{"formula": "Ag1 Li1 Ni2 O4", "sg": "P2/m", "xc": "PBE", "atomic volume [Å3/atom]": 10}
{"formula": "Ca1 S1 Sr1 Te1", "sg": "R3m", "case": "+1% [0001] uniaxial strain", "xc": "MACE-MPA-0 (machine-learned potential)", "energy relative to the unstrained structure [meV per atom]": 0.495, "longitudinal stress in uniaxial tension (+) or compression (−) [GPa]": 0.527}
{"formula": "C5 Nb4 Ta1", "sg": "R-3m", "xc": "PET-OMAD-S (machine-learned potential)", "atomic volume [Å3/atom]": 11}
{"formula": "As2 B1 Ga1", "sg": "P-4m2", "xc": "revPBE", "atomic volume [Å3/atom]": 19}
{"formula": "Hf1 Si4 Ti2 W1", "sg": "Pm", "xc": "PET-OMAD-S (machine-learned potential)", "remark": "without LO-TO splitting", "highest optical phonon frequency at Γ [cm-1]": 439}
{"formula": "O6 Sr2 Ti1 Zr1", "sg": "I4/m", "xc": "PBEsol", "atomic volume [Å3/atom]": 13}
{"formula": "Cu1 In1 S1 Te1", "sg": "I2_12_12_1", "case": "applied [100]–[010] shear of +3.6%", "xc": "PBE", "energy relative to the unstrained structure [meV per atom]": 3.316, "tangential stress [GPa]": 1.129}
{"formula": "S3 Sb4 Te3", "sg": "C2/m", "xc": "PBE+D3(BJ)", "atomic volume [Å3/atom]": 28}
{"formula": "Mg5 S4 Te1", "sg": "I-4m2", "xc": "PBE", "average electron effective mass [mₑ]": 0.26}
{"formula": "Hf1 O4 Zr1", "sg": "Pc", "xc": "GW (G0W0 from PBE)", "calculated E_g [eV]": 5.3}
{"formula": "Co1 Fe1 Mn1 Ni9", "sg": "P4mm", "xc": "PBE", "ΔH_f [eV/atom]": -0.1}
{"formula": "ZrSi3O8", "sg": "P3", "case": "-0.8% uniaxial strain along [0001]", "xc": "PET-OMAD-S (machine-learned potential)", "atomic volume [Å3/atom]": 19}
{"formula": "zabuyelite (Li2CO3)", "sg": "C2/c", "case": "-0.75% biaxial strain in the (100) plane", "xc": "PBE+D4", "remark": "doubtful", "harmonic average of the effective mass of holes over crystal directions [mₑ]": 5.893}
{"formula": "Co1 O3 Sr1", "sg": "Pm-3m", "case": "in the SrSnO3 lattice", "xc": "PBE", "magnetic moment per atom [μ_B/atom]": 0.7, "measured": "unstrained Co1 O3 Sr1 (cubic perovskite, Pm-3m): saturation moment per atom 0.5 μB"}
{"formula": "W4Se7S", "sg": "Cm", "case": "-2% biaxial strain in the (001) plane", "xc": "PBE+D3(BJ)", "a-axis lattice constant [Å]": 25.55, "b lattice parameter [Å]": 3.199, "lattice parameter c [Å]": 5.679, "ρ [g/cc]": 9.661, "average distance from each atom to its closest neighbor [Å]": 2.493, "shortest S–neighbor distance in the first coordination shell [Å]": 2.405}
{"formula": "O5 S3 W4", "case": "sheet", "xc": "r2SCAN", "lowest zone-center optical phonon frequency (negative if imaginary) [cm-1]": 154.4}
{"formula": "Pb3 S2 Se2 Sn1", "sg": "Pmmm", "xc": "PBE", "atomic volume [Å3/atom]": 28}
{"formula": "Al1 C2 W3", "sg": "P6_3/mmc", "xc": "r2SCAN+rVV10", "density of electronic states g(E) within roughly 0.4 eV on either side of the Fermi level [states/eV per atom]": 0.641}
{"formula": "Cd4 K1 P3", "sg": "R-3m", "case": "+3% (0001) biaxial strain, out-of-plane dimension fixed", "xc": "PBEsol+D3(BJ)", "calculated E_g [eV]": 0.0}
{"formula": "Ge3 N8 Si2 Sn1", "sg": "Pm", "xc": "HSE06@PBE", "calculated E_g [eV]": 3.6}
{"formula": "alpha-Ga", "case": "+0.8% [010] uniaxial strain", "xc": "PBE", "density of electronic states g(E) within roughly 0.2 eV on either side of the Fermi level [states/eV per atom]": 0.199}
{"formula": "In2 N7 Sc5", "sg": "R-3m", "case": "(0001) biaxial strain, ε = +1.5%", "xc": "r2SCAN", "harmonic average of the effective mass of holes over crystal directions [mₑ]": 0.606}
{"formula": "GeZr2SiO8", "sg": "Cmm2", "case": "on the lattice of HfZr2SiO8", "xc": "HSEsol", "calculated minimum direct band gap [eV]": 3.641}
{"formula": "Ge2 Si4 Ta2 Zr1", "sg": "C2", "xc": "MACE-MPA-0 (machine-learned potential)", "atomic volume [Å3/atom]": 16}
{"formula": "Ga1 In2 S2 Se2", "sg": "P3m1", "case": "under 4 GPa pressure", "xc": "PBE+D3(BJ)", "atomic volume [Å3/atom]": 23}
{"formula": "O3 Pb1 Zr1", "sg": "Pnma", "xc": "vdW-DF-cx", "energy relative to the Pm-3m phase [meV per atom]": -35.74}
{"formula": "wurtzite ZnTe", "case": "(0001) biaxial strain, ε = -0.5%", "xc": "PBE", "remark": "doubtful", "ε(0)": 11, "measured": "unstrained ZnTe (zincblende, F-43m): static permittivity 9.7 (300 K)"}
{"formula": "CuRh2N2Cl2", "sg": "R3m", "case": "+1.5% biaxial strain in the (11-20) plane", "xc": "PBEsol", "a-axis lattice constant [Å]": 6.253, "lattice parameter c [Å]": 17.50, "ρ [g/cc]": 6.283, "average distance from each atom to its closest neighbor [Å]": 2.065, "shortest Cl–neighbor distance in the first coordination shell [Å]": 2.279, "longest Cl bond length in the first coordination shell [Å]": 2.641}
{"formula": "As1 Br1 Na1 Y1", "sg": "R3m", "case": "(0001) biaxial strain, ε = +1%", "xc": "LDA", "a-axis lattice constant [Å]": 4.164, "lattice parameter c [Å]": 20.44, "ρ [g/cc]": 4.328, "average distance from each atom to its closest neighbor [Å]": 2.851, "shortest Y–neighbor distance in the first coordination shell [Å]": 2.732, "longest Y bond length in the first coordination shell [Å]": 3.055}
{"formula": "Si6 Ti1 W1 Zr1", "sg": "P2", "case": "(001) biaxial strain, ε = -1.5%", "xc": "r2SCAN", "atomic volume [Å3/atom]": 14}
{"formula": "W2SeTe3", "sg": "P3m1", "case": "-2.4% uniaxial strain along [11-20]", "xc": "LDA", "atomic volume [Å3/atom]": 22}
{"formula": "Bi2Te3", "case": "sheet", "xc": "vdW-DF", "ionization potential (IP) [eV]": 5.5}